HSE06@PBE predicts that the (10-10) surface of 4H-ZnS (space group P63mc) (16.7 Å film) has an electron affinity of 3.69 eV. Measurements on ZnS (phase not stated) find an electron affinity of 3.9 eV (300 K).
PBE gives the Co2 Eu1 Si2(101) surface (space group I4/mmm, #139) (10.9 Å thick layer) a net moment of 1.37 μB per atom.
r²SCAN gives the ordered Sr0.5Ca0.5TiO3(100) surface (space group I-42m, #121) (8.2 Å thick layer) an ionization potential of 6.39 eV.
PBE+D3(BJ) predicts that 2H epsilon-gallium(II) selenide has a lattice constant a of 3.780 Å and a lattice constant c of 15.87 Å. Measurements on GaSe (P-6m2) find a = 3.755 Å.
HSE06 gives a (110) film of SnPtTe4 (about 11 Å thick ({100} on the underlying cubic axes), with Zr for the outermost Pt) an ionization potential of 5.16 eV.
rev-vdW-DF2 predicts that PbSe (space group Cmcm) has a lattice constant a of 4.282 Å, a lattice constant b of 12.01 Å, a lattice constant c of 4.469 Å, a density of 8.270 g/cm³, a mean distance to the nearest neighbour of 2.841 Å and a mean spacing of the layers of 6.005 Å. Experimentally, PbSe (cubic, Fm-3m) has a density of 8.15 g/cm³.
LDA gives C1 Fe2 Ti1 (space group Fm-3m, #225) a lattice constant a of 5.273 Å, a density of 7.773 g/cm³, a mean distance to the nearest neighbour of 2.283 Å and a mean distance from C to its 8 nearest neighbours of 2.283 Å.
LDA predicts that a sheet of As2Se3 (space group R-3m) (1 layer) has a cleavage energy of 0.32 J/m².